Bi3AlO6 [R3] by PBE0@PBE => calculated E_gap 4.2 eV
cubic ordered Ge₀.₅Si₀.₅O₂ [No. 216] by PBE0@PBE => calculated E_gap 7.0 eV
La2FeAlO6 [Fm-3m], at 2.5 GPa by HSE (remark: doubtful: the step to a band edge, which was taken from another method's bands, may not hold here) => calculated E_gap 0.3 eV
orthorhombic Ti₃SiO₈ [No. 65] by PBE0 => calculated E_gap 3.9 eV
Ag2Al2Se3Te [C2] by mBJ => calculated E_gap 2.1 eV
tetragonal ordered SrZr₀.₅Ti₀.₅O₃ [No. 123], keeping the Ba₂ZrTiO₆ lattice by GGA-PBE => calculated E_gap 1.6 eV
chalcopyrite zinc germanium phosphide [No. 122] by LAK => calculated E_gap 1.8 eV [expt.: band gap 2.0 eV (single crystal, absorption edge and electroreflectance)]
orthorhombic ordered GaAs₀.₂₅Sb₀.₇₅ [No. 65] by GGA-PBE => calculated E_gap 0.0 eV [expt.: GaAs0.25Sb0.75 (alloy, F-43m): band gap 0.68 eV (polycrystal, 300 K, optical)]
trigonal ordered W₀.₅Mo₀.₅S₁.₅Te₀.₅ [No. 156], (0001) biaxial strain, ε = +1.6% by HSE06@PBE => calculated E_gap 0.6 eV
rhombohedral Al₆GaN₇ [No. 160], under 5 GPa by PBE+D3 => calculated E_gap 2.8 eV
tetragonal SnHfO₄ [No. 115] by mBJ => calculated E_gap 3.1 eV
trigonal ordered Ge₀.₂₅Si₀.₇₅O₂ [No. 150], P321 ordering, 12% unlike pairs by PBE+D3 => calculated E_gap 4.1 eV
alpha-cesium lead bromide, -3% strain applied along the [110] axis by GW (G₀W₀@PBE) => calculated E_gap 2.3 eV
monoclinic ordered Sn₀.₅Ge₀.₂₅Si₀.₂₅O₂ [No. 6], +1.5% biaxial strain parallel to (001), zero out-of-plane strain by DFT-LDA => calculated E_gap 1.1 eV
PbI₂ (lead iodide), 2D slab by r²SCAN => calculated E_gap 2.9 eV
Ga2CS [P3m1], +1% biaxial strain in the (0001) plane by HSE06@PBE => calculated E_gap 1.8 eV
BiTe [R-3m], +1% biaxial strain in the (0001) plane by GGA-PBE => calculated E_gap 0.0 eV
GeC5Si2 [Cm], +1% uniaxial strain along [100] by GFN1-xTB (tight binding) => calculated E_gap 2.1 eV
3C-SiC [F-43m] by WC => calculated E_gap 1.3 eV [expt.: band gap 2.3 eV (β (cubic, 3C))]
hexagonal CuCs₃O [No. 194], -0.5% strain applied along the [1-100] axis by mBJ => calculated E_gap 1.9 eV
cubic ordered In₀.₇₅Ga₀.₂₅As [No. 215], keeping the In₃GaP₄ lattice by r²SCAN => calculated E_gap 0.8 eV [expt.: unstrained In0.75Ga0.25As (alloy, F-43m): band gap 0.57 eV (12 K, band-to-band photoluminescence peak)]
Rb2Cu2SeTe [P4mm] by HSE => calculated E_gap 1.4 eV
GaSbSe₃, 2D slab, keeping the InSbSe₃ lattice by AM05 => calculated E_gap 0.0 eV
tetragonal Sr₂MgWO₆ (strontium magnesium tungstate) [No. 127] by GGA-PBEsol => calculated E_gap 0.0 eV [expt.: Sr2MgWO6 (I4/m): optical gap 3.6 eV (onset of absorption, approximate)]
monoclinic BaBiO3 [C2/m] by MS2 (remark: doubtful: the gap is so narrow that the bands may be crossed or inverted) => calculated E_gap 0.1 eV
orthorhombic ordered ZnS₀.₄Se₀.₄Te₀.₂ [No. 44] by HSE06@PBE => calculated E_gap 1.9 eV
rhombohedral Co₃NiSi₈ [No. 166], under 4 GPa by r²SCAN => calculated E_gap 0.0 eV
B-tantalum pentoxide, +2.4% biaxial strain parallel to (001), zero out-of-plane strain by HSE06@PBE => calculated E_gap 4.8 eV [expt.: unstrained Ta2O5 (phase not stated): band gap 3.85 eV (crystalline)]
trigonal Al₃Ga₃As₅Sb [No. 156], (10-10) biaxial strain, ε = +3% by HSE (remark: doubtful: the step to a band edge, which was taken from another method's bands, may not hold here) => calculated E_gap 0.0 eV
orthorhombic SnS (tin monosulfide) [No. 44], (010) biaxial strain, ε = +2.4% by rev-vdW-DF2 (remark: doubtful) => calculated E_gap 0.5 eV [expt.: unstrained SnS (alpha-SnS, orthorhombic Pnma): band gap 1.05 eV]
BaC2 [I4/mmm], on the lattice of SrC2 by B3PW91 => calculated E_gap 2.3 eV
Ga2Al4AsPSb4 [P3m1], -2.4% biaxial strain in the (0001) plane, other dimensions held by PBEsol+D3(BJ) (remark: doubtful: the gap is so narrow that the bands may be crossed or inverted) => calculated E_gap 0.1 eV